DFT results

| Compound | Space group | Case | Theory | Remark | Result | expt. |
|---|---|---|---|---|---|---|
| tetragonal ScNb2Al4 | I4/mmm | - | PBEsol | - | bulk modulus 122 GPa | - |
| orthorhombic AgZn3InS5 | C2221 | - | r2SCAN | - | volume 21.4 Å³ per atom | - |
| cubic Fe2IrGa | F-43m | - | r²SCAN+rVV10 | - | largest atomic moment 2.97 μB; magnetisation 1.30 T; size of the spin polarisation at Fermi level 45 %; lead of parallel spins over the best other order 128 meV per magnetic atom | - |
| Lu8Y7FeO16(O2)8 | Cm | - | r2SCAN | - | shear modulus 65 GPa; Young's modulus 171 GPa | - |
| CoB | Pnma | interstitial Cl | r2SCAN | with one B atom pushed out of its site | volume that one added Cl atom takes up 21.8 Å³ | - |
| Sr4Mn3O10 | Cmce | - | a learned potential, on slabs that it relaxed and DFT didn't | - | mean surface energy of the equilibrium shape, from slabs that a learned potential relaxed and DFT didn't 1.10 J/m²; share of the equilibrium shape on its main form of face, from slabs that a learned potential relaxed and DFT didn't 28 %; flatness of the equilibrium shape, from slabs that a learned potential relaxed and DFT didn't 1.012; elongation of the equilibrium shape, from slabs that a learned potential relaxed and DFT didn't 1.02; sphericity of the equilibrium shape, from slabs that a learned potential relaxed and DFT didn't 0.92 | - |
| monoclinic Zr15AlSi16 | C2 | - | r2SCAN | - | magnetic moment 0.00 μB per atom | - |
| monoclinic Tl2Sn2S5 | C2/c | - | r²SCAN+rVV10 | - | volume 26.0 Å³ per atom | volume 25.97 Å³/atom (diffraction) |
| tetragonal ThCo2Ge2 | I4/mmm | no spin | r2SCAN | - | volume 16.4 Å³ per atom | - |
| Sb2Se2S | R-3m | Mo on Sb's site | the study of a defect (r²SCAN+rVV10, against HSE06's band edges) | - | defect's formation energy in mid-gap, under the growth that favours it 1.39 eV | - |
| AgIr2S4 | Fd-3m | - | r2SCAN | - | density 7.95 g/cm³; energy above competing phases 20 meV/atom; cohesive energy 4.55 eV/atom; states at Fermi level 0.75 per eV per atom | - |
| Cd3Nb(H2PO3)8·4H2O | P1 | - | r²SCAN+rVV10 | the magnetic order is undecided | largest atomic moment 1.56 μB; magnetisation 0.05 T; lead of parallel spins over the best other order 0.0 meV per magnetic atom | - |
| Cs3TlBi2 | Ibam | - | r²SCAN+rVV10 | - | magnetic moment 0.00 μB per atom | - |
| tetragonal Fe6CoGa | P4/mmm | - | r2SCAN | - | elongation of the equilibrium shape 1; flatness of the equilibrium shape 1.077; mean surface energy of the equilibrium shape 2.36 J/m²; formation energy of a 5 nm particle 0.111 eV per atom; sphericity of the equilibrium shape 0.97 | - |
| CaBe2Ge2-type LaNi2As2 (112) surface | - | - | RPBE | - | adsorption energy of whole CO in RPBE -1.35 eV | - |
| monoclinic LiH2SeI | P21 | - | r²SCAN+D4 | - | bulk modulus 8 GPa | - |
| Sr3LaV3O10 | P4/mmm | - | r2SCAN | the magnetic order is undecided | magnetic moment 0.05 μB per atom | - |
| Mg2InN | P63/mmc | - | r2SCAN | - | volume 17.0 Å³ per atom | - |
| orthorhombic Y3CuSn2 (101) surface | Pnma | - | r²SCAN+rVV10 | - | surface energy 1.21 J/m² | - |
| Zr9O2N4 | P-3c1 | - | PBEsol | - | shear modulus 121 GPa; Young's modulus 304 GPa | - |
| orthorhombic chromium oxide bromide (CrOBr) | Pmmn | - | r²SCAN+rVV10 | - | shear modulus 34 GPa; Young's modulus 82 GPa | - |
| tetragonal Cr5Rh | P4/mmm | - | r2SCAN | - | shear modulus 101 GPa; Young's modulus 240 GPa | - |
| SrSiO3 | Pm-3m | neutral O vacancy | HSE06 | - | change of the net moment by a vacancy 0.00 μB | - |
| orthorhombic La2Rh3Si5 | Ibam | - | r²SCAN+rVV10 | - | density 6.95 g/cm³; energy above competing phases -2 meV/atom; cohesive energy 6.01 eV/atom; states at Fermi level 0.48 per eV per atom | - |